Calculated properties

At the GGA-PBEsol level, Al substituting for Si (next to 2 Si, 3 Ti and 4 Zr) in ZrTiSi2 (P21/m) (25% Al) shows a density of electronic states g(E) within roughly 0.4 eV on either side of the Fermi level of 0.456 states/eV per atom. According to DFT-LDA, B4N2AsP (R3m) has a density of electronic states g(E) within roughly 0.2 eV on either side of the Fermi level of 0.060 states/eV per atom. According to GGA-PBE, a (10-10)-oriented surface of L1₁-ordered CuPt (3.9 Å thick film) has a surface energy per unit area of 1.70 J/m². At the DFT-LDA level, the (100) surface of GaBP2 (P-4m2) (15.8 Å film) (remark: doubtful: it includes the strain energy of another functional's geometry) shows a surface energy per unit area of 1.17 J/m². According to rSCAN, a two-dimensional structure of PbSn3S2Se2 (remark: doubtful: it includes the strain energy of another functional's geometry) has a ΔH_f of -0.43 eV atom⁻¹. According to WC, Ti (titanium) (Cmcm) has a density of electronic states g(E) within roughly 0.4 eV on either side of the Fermi level of 1.200 states/eV per atom. At the rev-vdW-DF2 level, AlIn5As6 (P3m1) shows a calculated E_LUMO − E_HOMO of 0.000 eV. At the DFT-LDA level, a (110)-oriented surface of TaTiC2 (P4/mmm) (6.6 Å thick film) shows a work function φ of 4.05 eV. At the GGA-PBE level, a (11-20)-oriented surface of DyLiS2 (R-3m) (3.9 Å thick film) shows a highest spin magnetic moment among all atomic sites of 4.766 μB. At the GGA-PBE level, a (101)-oriented surface of Mn2LaSi2 (I4/mmm) (11.3 Å thick film) shows a net magnetization of 0.90 Bohr magnetons per atom. At the GGA-PBE level, a (010)-oriented surface of Cd2BeSSe2 (Imm2) (18.4 Å thick film) shows a calculated E_g (direct) of 1.243 eV. According to GGA-PBEsol, CuInSe2 (copper indium selenide) (P3m1) (remark: doubtful) has a modulus of rigidity (Hill average) of 17.16 GPa, a Young's modulus (Voigt–Reuss–Hill average) of 47.09 GPa, an elastic modulus C11 of 87.80 GPa, an elastic modulus C12 of 56.76 GPa, an elastic modulus C13 of 37.74 GPa and an elastic modulus C33 of 111.0 GPa. When CuInSe2 (I-42d) is measured, the shear modulus is 21.81 GPa (polycrystal, 295 K, from pulse-echo speeds of sound) and the Young's modulus is 58.94 GPa (polycrystal, 295 K, from pulse-echo speeds of sound). According to DFT-LDA, a two-dimensional structure of Janus PtSSe (P3m1) (1 layer thick) has a calculated band gap E_g of 1.45 eV. At the GGA-PBE level, CsSb2S4 (P-1) shows a lattice parameter along the a axis of 6.726 Å, a unit-cell parameter b of 7.068 Å and a unit-cell parameter c of 9.807 Å. When CsSb2S4 (P-1) is measured, a = 6.367 Å (experimental cell quoted from ICSD, on the paper's own axes). According to DFT-LDA, TiMoS2Se2 (P3m1) has a density of electronic states g(E) within roughly 0.4 eV on either side of the Fermi level of 0.292 states/eV per atom. At the GGA-PBE level, a (110)-oriented surface of WIrO5 (Amm2) (6.8 Å thick film) shows a work function φ of 6.49 eV.